According to LAK, Pb2HgS2Te in I4mm, #107 has a density of electronic states g(E) within roughly 0.2 eV on either side of the Fermi level of 0.298 states/eV per atom.
At the SevenNet-l3i5 (machine-learned potential) level, PbSiGe2 in P-4m2, #115 shows an E_form of 0.2 eV atom⁻¹.
At the PET-OMat-S (machine-learned potential) level, Au3Se2 in P4mm, #99 shows a lowest zone-centre optic mode frequency (negative when imaginary) of -45.42 cm-1.
At the r²SCAN level, wurtzite-stannite Ag2ZnSnS4 shows a cell volume per atom of 23 Å3/atom.
According to PBE, PbGe in F-43m, #216 (at 4.5 gigapascals) has a total DOS at the Fermi energy of 0.147 states/eV per atom.
At the PBEsol level, MgHf2Ti in Pmm2, #25 shows a theoretical density of 8.853 g/cm^3, a mean nearest-neighbour (NN) spacing of 2.982 angstrom, an a-axis lattice constant of 3.009 angstrom, a lattice parameter b of 14.86 angstrom, a unit cell dimension c of 5.400 angstrom and an average distance from the Ti site to its 12 nearest neighbors of 3.049 angstrom.
At the PBEsol level, CdHfO3 in C2/m, #12 shows an average distance from the Hf site to its 6 nearest neighbors of 2.098 angstrom.
At the PBE level, InTe in Fm-3m (+1% biaxial strain in the (001) plane, other dimensions held) shows a density of electronic states g(E) within roughly 0.2 eV on either side of the Fermi level of 0.518 states/eV per atom, an E_strain of 1.706 meV per atom and an average in-plane normal stress (+ tensile, − compressive) of 0.842 GPa.
At the PBEsol level, Au4InSb in F-43m (at 8 GPa) shows a cell volume per atom of 19 Å3/atom.
At the PBEsol level, Bi2ScAlO6 in P4/mmm, #123 shows a m_e* of 0.16 m_e.
At the HSE06@PBE level, PbSnZr2O6 in P4/mmm, #123 shows a theoretical minimum direct band gap of 3.099 eV.
At the LDA (VWN) level, tungstenite (WS2) in P63/mmc, #194 (-2.25% axial strain in the [11-20] direction) shows a hole effective mass (harmonic mean over directions) of 0.711 m_e. Experiment gives WS2 (single layer, P63/mmc) a hole mass of 0.4 m_e (monolayer, film, 110 K, ARPES).
At the PBE level, HfSiO4 in P-4m2 shows a theoretical density of 7.181 g/cm^3 and an a-axis lattice constant of 3.346 angstrom. In the lab, HfSiO4 (hafnon, zircon type, I41/amd) shows a density of 7 g/cm³.
At the LDA level, Mo3Mn3Sn2 in Pm, #6 shows a density of electronic states g(E) within roughly 0.2 eV on either side of the Fermi level of 0.848 states/eV per atom.
According to MACE-MPA-0 (machine-learned potential), LaSi2TaO8 in I-4m2, #119 has an E_form of -3.0 eV atom⁻¹.
According to r2SCAN+D3(BJ), MgZnCl4 in P-4m2, #115 (+2% axial strain in the [110] direction) has a cell volume per atom of 25 Å3/atom.